Simulation summary

1. TaAsCl in P$\bar{6}$m2, No. 187, P-6m2 order with 33% unlike pairs: PBE+D3(BJ) lattice constant a 3.087 Å, lattice constant c 14.06 Å, density 8.341 g/cm³, mean distance to the nearest neighbour 2.620 Å
2. MnCo$_3$ in P6$_3$/mmc, No. 194: DFT-LDA (remark: doubtful: it includes the strain energy of another functional's geometry) energy relative to the Pmmm structure -41.43 meV/atom
3. B2 TiCu: PET-OMat-S (machine-learned potential) shear modulus (Hill average) 36.97 GPa, Young's modulus (Hill average) 100.8 GPa, elastic constant C11 143.6 GPa, elastic constant C12 112.7 GPa, elastic constant C44 65.45 GPa, Poisson's ratio (Hill average) 0.363 [expt.: TiCu (amorphous): Young's modulus 96.7 GPa (293 K), Poisson's ratio 0.36 (293 K)]
4. Ge$_3$SiO$_8$ in C2, No. 5, +2% biaxial strain in the (001) plane, other dimensions held: HSE06@PBE calculated band gap 5.74 eV
5. B$_2$NAs in Imm2, No. 44, on the lattice of B2NP: rVV10 mean distance to the nearest neighbour 1.627 Å, mean distance from the As site to its 3 nearest neighbours 1.802 Å
6. HfNi5 in F-43m, -1.5% uniaxial strain along [110]: GGA-PBE calculated band gap 0.00 eV
7. BaMgS$_2$ in R$\bar{3}$m, No. 166: GGA-PBE static permittivity 18.2
8. B2 TiRu in Pm$\bar{3}$m, No. 221, at 3 GPa: DFT-LDA density of states within about 0.2 eV of the Fermi level 0.274 states/eV per atom, mean Fermi velocity 6.968 10⁵ m/s, Drude plasma energy (mean over directions) 5.280 eV, resistivity times mean free path, ρλ (mean over directions) 13.29 10⁻¹⁶ Ω m²
9. TiSi$_5$C$_6$ in P3m1, No. 156: GGA-PBE density 3.295 g/cm³, mean distance to the nearest neighbour 1.908 Å, lattice constant a 3.124 Å, lattice constant c 15.52 Å, mean distance from the Ti site to its 4 nearest neighbours 2.011 Å
10. TiFe$_2$Co$_2$Ni$_7$ in P$\bar{4}$m2, No. 115, on the lattice of MnFe2Co2Ni7: DFT-LDA density of states within about 0.4 eV of the Fermi level 0.933 states/eV per atom, spin polarisation near the Fermi level -30.76 %, largest spin moment on one atom 2.646 μB
11. Zn$_6$SSe$_5$ in C2/m, No. 12: PET-OMat-S (machine-learned potential) (remark: without LO-TO splitting) top optical phonon 199 cm⁻¹
12. InAlSb$_2$ in P$\bar{4}$m2, No. 115, at 2 GPa: GW (G₀W₀@LDA) calculated smallest direct gap 1.574 eV
13. Na$_3$CdNi$_2$F$_9$ in P4/mmm, No. 123: PBE+U volume 14.4 Å³ per atom
14. TaFeSi in Pnma, No. 62: GGA-PBE net moment 0.00 μB per atom
15. VTaO$_4$ in Cmmm, No. 65: r²SCAN (remark: doubtful: it includes the strain energy of another functional's geometry) energy of formation -2.92 eV per atom
16. Si3N2P2 in P21/m, on the lattice of Ge3N2P2: GGA-PBEsol (remark: without LO-TO splitting) top optical phonon 877 cm⁻¹
17. ScGaN2 in P4/mmm, on the lattice of ScInN2: GGA-PBE elastic constant C44 120.6 GPa
18. CrTaSe4 in Cmmm: GGA-PBE density of states within about 0.2 eV of the Fermi level 0.417 states/eV per atom, spin polarisation near the Fermi level 55.83 %, largest spin moment on one atom 2.563 μB
19. NaSn$_3$ in Pm$\bar{3}$m, No. 221, on the lattice of NaPb3: MACE-MPA-0 (machine-learned potential) bulk modulus 21 GPa
20. Fe$_2$CoMn in R$\bar{3}$m, No. 166: PET-OMat-S (machine-learned potential) volume 10.5 Å³ per atom
21. Ti2Ga in P63/mmc, at 7.5 GPa: GGA-PBE volume 15.5 Å³ per atom [expt.: Ti2Ga (P63/mmc) at ambient pressure: volume 16.15 Å³/atom (diffraction)]
22. Mo2Se3Te in P3m1, -2.4% biaxial strain in the (0001) plane: PBE+D3(BJ) (remark: without LO-TO splitting) top optical phonon 349 cm⁻¹
23. layered perovskite Sr2RuO4 in I4/mmm: DFT-LDA net moment 0.00 μB per atom
24. LiPd$_2$Sn in Fm$\bar{3}$m, No. 225: r²SCAN density of states within about 0.2 eV of the Fermi level 0.375 states/eV per atom, mean Fermi velocity 9.274 10⁵ m/s, shear modulus (Hill average) 25.66 GPa, Young's modulus (Hill average) 71.82 GPa, elastic constant C11 127.4 GPa, elastic constant C12 115.0 GPa